First-principles data

According to CHGNet 0.3.0+D3(BJ) (machine-learned potential), rhombohedral BaTiO3 (space group R3m) (-1.6% biaxial strain in the (10-10) plane) (remark: without LO-TO splitting) has a highest optical phonon frequency at Γ of 543 1/cm. As measured, unstrained BaTiO3 (R3m) has a highest zone-centre phonon of 522 cm⁻¹ (single crystal, Raman scattering).
At the PBEsol level, InCuOTe (space group Pmm2) shows a longest Te bond length in the first coordination shell of 2.800 angstrom.
At the r2SCAN level, α-tin (space group Fd-3m, #227) (biaxially strained by +0.75% in the (001) plane) shows a density of states within about 0.2 eV of the Fermi energy of 0.034 states/eV per atom, an energy difference ΔE with respect to the unstrained lattice of 0.833 meV per atom and a mean in-plane normal stress in the tension-positive convention of 0.492 GPa.
According to r2SCAN, RbSbCrO4 (space group R-3) has a magnetic moment of 0.43 μB/atom.
According to GFN1-xTB (tight binding), B20 cobalt monosilicide (space group P213, #198) has a mean atomic volume of 11.5 A^3/atom.
According to LDA, TiTa2Si6 (space group C222, #21) (-1% uniaxial strain parallel to [010]) has a density of states within about 0.2 eV of the Fermi energy of 0.225 states/eV per atom, an energy difference ΔE with respect to the unstrained lattice of 1.639 meV per atom and a uniaxial normal stress (compression negative) of -3.912 GPa.
At the r2SCAN level, Sr2ZrTiO6 (space group I4/m) shows an E_f of -3.51 eV per atom.
According to r2SCAN+D3(BJ)-ATM, ScBN2 (space group R-3m, #166) has an E_f of -0.40 eV per atom.